HSE06 gives monoclinic SrSnP2O8 [No. 12] a theoretical band gap of 5.78 eV. As measured, SrSnP2O8 (phase not stated) has an optical gap of 3.76 eV (UV absorption edge, UV-Vis absorption). r²SCAN predicts that Ba3Be3As2PH3 [R3] (+1.6% biaxial strain in the (10-10) plane) has a volume of 18.6 Å³ per atom. PET-OMAD-S (machine-learned potential) gives Ti4TaC5 [I4/m] (on the lattice of Zr4TaC5) a bulk modulus of 119 GPa. r²SCAN predicts that Ca2RhZnO6 [C2/m] (at 5 GPa) has a longest distance from Rh to its first shell of neighbours of 1.916 Å and a change in volume of -3.099 %. PET-MAD-S 1.6+D3(BJ) (machine-learned potential) predicts that BSeS [P-1] has a formation energy of -0.32 eV per atom. TPSS gives trigonal RuTi2O6 [No. 149] a net magnetic moment of 0.22 μB per atom. HSE06 predicts that rhombohedral PbZrO3 [No. 167] (+4.5% shear, axes [1-100] and [0001]) has a theoretical band gap of 3.44 eV. PBEsol predicts that hexagonal MnMoP2 [No. 194] has a lowest optical phonon at the zone centre (negative if imaginary) of 139.1 cm⁻¹. mBEEF gives cubic CoCu [No. 221] (remark: doubtful: the cell isn't fully relaxed) a density of states within about 0.2 eV of the Fermi level of 0.931 states/eV per atom, a mean Fermi velocity of 3.433 10⁵ m/s, a spin polarisation near the Fermi level of -68.67 % and a largest spin moment on one atom of 1.839 μB. WC predicts that tetragonal MgCd2Hg2Se5 [No. 119] (remark: doubtful: it includes the strain energy of another functional's geometry) has a formation energy of -0.59 eV per atom. r²SCAN predicts that tetragonal Ti12Cu3Ni [No. 139] (uniaxial strain ∥ [110]: -1%) has a volume of 15.5 Å³ per atom. SevenNet-l3i5 (machine-learned potential) gives rhombohedral YAlCO [No. 166] (uniaxial strain ∥ [11-20]: -1.6%) a volume of 13.4 Å³ per atom. r2SCAN+rVV10 predicts that Fe3Au8 [C2/m] (spins ferromagnetic) has a volume of 16.1 Å³ per atom. HSE06 predicts that monoclinic C4H7I2NTe2 [No. 9] has a volume of 19.0 Å³ per atom. TM predicts that Au3Cu2 [R-3m] has a theoretical band gap of 0.00 eV. SevenNet-l3i5 (machine-learned potential) predicts that Ga2BNP2 [Cm] has a shear modulus (Hill average) of 43.19 GPa, a Young's modulus (Hill average) of 112.2 GPa, a Poisson's ratio (Hill average) of 0.299, a Vickers hardness (empirical estimate) of 6.522 GPa, a longitudinal speed of sound in a polycrystal of 5.836 km/s and a transverse speed of sound in a polycrystal of 3.125 km/s. vdW-DF2 predicts that cubic Fe3PtO [No. 221] (parallel spins) has a net magnetic moment of 1.63 μB per atom. HSE06 predicts that rhombohedral SrB2S4 [No. 148] ((0001) plane strained biaxially by +3%) has a lattice constant a of 8.925 Å, a lattice constant c of 21.73 Å, a density of 2.367 g/cm³, a mean distance to the nearest neighbour of 1.993 Å, a shortest distance from B to its first shell of neighbours of 1.795 Å and a longest distance from B to its first shell of neighbours of 1.815 Å. As measured, unstrained SrB2S4 (R-3) has a = 8.605, c = 21.542 Å (diffraction). PET-OMat-S (machine-learned potential) predicts that TiVGe [P-62m] has a formation energy of -0.50 eV per atom. HSE06 gives trigonal Hf2Ni3CuAl2 [No. 156] (P = 6 GPa) a theoretical band gap of 0.00 eV. SevenNet-l3i5 (machine-learned potential) gives hexagonal Ti2PtPdGa2 [No. 187] an elastic constant C44 of 20.98 GPa, a Poisson's ratio (Hill average) of 0.420, a longitudinal speed of sound in a polycrystal of 4.493 km/s, a transverse speed of sound in a polycrystal of 1.664 km/s and an elastic Debye temperature of 225.5 K. PBEsol gives monoclinic In3GaAl2N6 [No. 8] a volume of 12.9 Å³ per atom. PBEsol predicts that monoclinic FeCoPd4Pt10 [No. 12] has a density of 17.47 g/cm³, a mean distance to the nearest neighbour of 2.653 Å, a lattice constant a of 6.013 Å, a lattice constant b of 16.33 Å, a lattice constant c of 5.400 Å and a β of the conventional cell of 116.7 °. PBEsol predicts that orthorhombic MoCo5PtAl [No. 38] has a net magnetic moment of 0.42 μB per atom. r²SCAN predicts that Ti2VSn [P42/mmc] has a volume of 17.3 Å³ per atom. r²SCAN predicts that orthorhombic InGaAlN3 [No. 25] (ordered, space group Pmm2, 20% unlike pairs) has an energy relative to the Pmm2 order with 60% unlike pairs of 4.334 meV/atom. r²SCAN predicts that SrCaRuH6 [F-43m] has a mean electron effective mass of 0.70 electron masses. r²SCAN gives InGa3Al4N8 [P3m1] a hole mass (harmonic mean over directions) of 0.819 m_e. rev-vdW-DF2 predicts that monoclinic KOsOBr4 [No. 12] has a formation energy of -1.02 eV per atom. PBEsol+DMFT predicts that γ′-TaCo3 (+2.25% shear, axes [001] and [110]) has a largest lasting moment of a d shell in the paramagnet of 0.211 μB, a largest instantaneous moment of a d shell of 1.439 μB and a mass enhancement of the quasiparticles of 1.483. PET-OMat-S (machine-learned potential) predicts that Be3Zn3S4Te2 [P3m1] (-1.5% biaxial strain in the (0001) plane) has an energy relative to the unstrained cell of 4.162 meV/atom and a mean in-plane stress, positive in tension of -2.250 GPa. PET-OMat-S (machine-learned potential) predicts that HfTaW2C4 [C2/m] (-0.8% biaxial strain in the (001) plane) has an energy relative to the unstrained cell of 2.993 meV/atom and a mean in-plane stress, positive in tension of -5.400 GPa.